AuSbS2 (space group P21/c) / DFT (r2SCAN) / formation energy -0.20 eV per atom
LiAgGa2Se4 (space group I-4), (100) surface / r²SCAN+rVV10 / surface energy 0.66 J/m²
Li3BC2 (space group No. 8) / vdW-DF-cx / formation energy -0.17 eV per atom
Cs16NaLi7Ta8O32(012) slab (space group No. 1) / DFT (r2SCAN) (remark: perhaps lowered by a distortion) / surface energy 0.22 J/m²
orthorhombic zinc germanium dinitride / hybrid DFT (HSE06) / theoretical band gap 3.25 eV; vs observed: band gap = 3.4 eV (vapor-liquid-solid grown, photoluminescence)
NiAs-type IrSb(21-30) slab / DFT (r2SCAN) / work function 4.93 eV
MoSe2 (space group P-6m2), carriers: electrons / HSE06 with spin-orbit coupling where it matters, over all directions / electron effective mass 0.69 electron masses; vs observed: MoSe2 (1H monolayer, P63/mmc): electron mass = 0.8 m_e (monolayer, temperature dependence of Shubnikov-de Haas oscillation amplitude)
ThMgAsN (space group No. 166) / DFT (r2SCAN) / formation energy -1.39 eV per atom
SmBiV2W2O12 (space group No. 7) / r²SCAN+U / volume 12.1 Å³ per atom
VCoGe (space group Pnma) / DFT (r2SCAN) / largest atomic moment 1.51 μB / magnetisation 0.00 T / size of the spin polarisation at Fermi level 0.00 % / lead of parallel spins over the best other order -36 meV per magnetic atom
RuIr3O8 (space group Immm) / DFT (r2SCAN) / volume 10.6 Å³ per atom
Cu2HgZn2Si2Te8 (space group P-4), temperature: 600, bands: hse06, carriers: holes, doping: 19 / strained cells' stresses (r²SCAN) / longitudinal modulus, as AMSET was given it 70 GPa
CaSn(CO3)2 (space group R-3) / hybrid DFT (HSE06) (remark: without LO-TO splitting) / highest zone-center phonon 1463 cm⁻¹
Sc3HfTiN5 (space group No. 160) / DFT (r2SCAN) / theoretical band gap 0.00 eV
NaAuS (space group No. 12), temperature: 300 / Boltzmann equation in the hybrid HSE06 (remark: relaxed again to an a axis 9% longer than its try's) / mean lattice thermal conductivity at 300 K by the Boltzmann equation in HSE06 1.29 W/(m K) / lattice thermal conductivity in its worst direction at 300 K by the Boltzmann equation in HSE06 0.89 W/(m K) / ratio of the best direction's lattice thermal conductivity to the worst's at 300 K by the Boltzmann equation in HSE06 2.25 / mean width of the phonons, as a share of their frequency, in HSE06 at 300 K 5.6 % / share of the lattice thermal conductivity that is tunnelling between modes in HSE06 at 300 K 11 %
CrMoF6 (space group No. 148) / r²SCAN+U / bulk modulus 32 GPa
Pb3Y2Si3O12 (space group P63/m) / DFT (r2SCAN) / magnetic moment 0.00 μB per atom
Li4Al3NbO8 (space group No. 194) / DFT (r2SCAN) / bulk modulus 156 GPa
MgSc6O3N4 (space group No. 146) / DFT (r2SCAN) / density 4.28 g/cm³ / cohesive energy 6.42 eV/atom / states at Fermi level 0.196 per eV per atom
CaRhAl4 (space group Pmma), spin-orbit: if heavy / phonons alone in r²SCAN, at 300 K / phonon-limited resistivity at 300 K in r2SCAN, with any correction for spin-orbit coupling 17.73 μΩ cm / mean free path of electrons at 300 K in r2SCAN, with any correction for spin-orbit coupling 13.8 nm
YGeSbTe4 (space group No. 11) / DFT (r2SCAN) / density 5.66 g/cm³ / energy above competing phases 35 meV/atom / cohesive energy 3.44 eV/atom
In3S2 (space group No. 12), temperature: 900, bands: hse06, carriers: holes, doping: 19 / r²SCAN's bands fitted to HSE06's (with spin-orbit coupling) / band gap of the bands used, in HSE06 with spin-orbit coupling 1.02 eV
1T-titanium(IV) telluride / r²SCAN+rVV10 / density 6.14 g/cm³ / energy above competing phases -35 meV/atom / cohesive energy 4.14 eV/atom / states at Fermi level 0.42 per eV per atom; vs observed: density = 6.34 g/cm³ (hexagonal), cohesive energy = 3.84 eV per atom (heats of formation)
K (space group P63/mmc), (111) surface / DFT (r2SCAN) / surface energy 0.12 J/m²; vs observed: K (bcc, Im-3m): mean surface energy = 0.149 J/m²
ScAlF6 (space group R-3), temperature: 300 / DFT (r2SCAN) / lattice thermal conductivity in its best direction at 300 K by the Boltzmann equation in r2SCAN 6.86 W/(m K) / mean lattice thermal conductivity with one isotope of each element at 300 K by the Boltzmann equation in r2SCAN 5.71 W/(m K) / share of the heat-carrying phonons' scattering that is by four-phonon collisions at 300 K by the Boltzmann equation in r2SCAN 15.5 % / free path beyond which half of the heat is carried at 300 K by the Boltzmann equation in r2SCAN 6.1 nm / lattice thermal conductivity along a at 300 K by the Boltzmann equation in r2SCAN 5.13 W/(m K) / lattice thermal conductivity along b at 300 K by the Boltzmann equation in r2SCAN 5.13 W/(m K)
HgCo2O4 (space group No. 227), temperature: 300, grain: 50 / Boltzmann equation in PET-MAD, on a structure that the potential relaxed and DFT didn't / share of the lattice thermal conductivity that is tunnelling between modes at 300 K by the Boltzmann equation in a learned potential 9.39 % / share of the heat-carrying phonons' scattering that is by four-phonon collisions at 300 K by the Boltzmann equation in a learned potential 4.5 % / free path beyond which half of the heat is carried at 300 K by the Boltzmann equation in a learned potential 9.4 nm / lattice thermal conductivity along a at 300 K by the Boltzmann equation in a learned potential 6.60 W/(m K) / lattice thermal conductivity along b at 300 K by the Boltzmann equation in a learned potential 6.60 W/(m K) / lattice thermal conductivity along c at 300 K by the Boltzmann equation in a learned potential 6.60 W/(m K)
SrCdO2 (space group No. 156) / DFT (r2SCAN) / volume 16.9 Å³ per atom
niobium oxide trifluoride (NbOF3) (space group No. 19) / DFT (r2SCAN) / lattice thermal conductivity along a at 300 K by the Boltzmann equation in r2SCAN 1.74 W/(m K) / lattice thermal conductivity along b at 300 K by the Boltzmann equation in r2SCAN 2.75 W/(m K) / lattice thermal conductivity along c at 300 K by the Boltzmann equation in r2SCAN 1.75 W/(m K) / free path beyond which half of the heat is carried at 300 K by the Boltzmann equation in r2SCAN 8.7 nm / mean lattice thermal conductivity with one isotope of each element at 300 K by the Boltzmann equation in r2SCAN 2.09 W/(m K) / share of the heat-carrying phonons' scattering that is by four-phonon collisions at 300 K by the Boltzmann equation in r2SCAN 16.0 %
AcAlN2 (space group No. 19) / DD-RSH-CAM with spin-orbit coupling / theoretical band gap 3.21 eV
Ba2MgMoO6 (space group No. 225), temperature: 300 / Boltzmann equation in PET-MAD, on a structure that the potential relaxed and DFT didn't / mean lattice thermal conductivity at 300 K by the Boltzmann equation in a learned potential 7.41 W/(m K) / lattice thermal conductivity in its best direction at 300 K by the Boltzmann equation in a learned potential 7.41 W/(m K) / lattice thermal conductivity in its worst direction at 300 K by the Boltzmann equation in a learned potential 7.41 W/(m K) / ratio of the best direction's lattice thermal conductivity to the worst's at 300 K by the Boltzmann equation in a learned potential 1.00 / mean lattice thermal conductivity with one isotope of each element at 300 K by the Boltzmann equation in a learned potential 7.49 W/(m K) / mean width of the phonons, as a share of their frequency, at 300 K by the Boltzmann equation in a learned potential 1.71 %
HoNbO3 (space group No. 46) / DFT (r2SCAN) / formation energy -3.35 eV per atom
FeCo2B3 (space group No. 63) / DFT (r2SCAN) / density 7.39 g/cm³ / energy above competing phases 41 meV/atom / cohesive energy 5.69 eV/atom / states at Fermi level 0.37 per eV per atom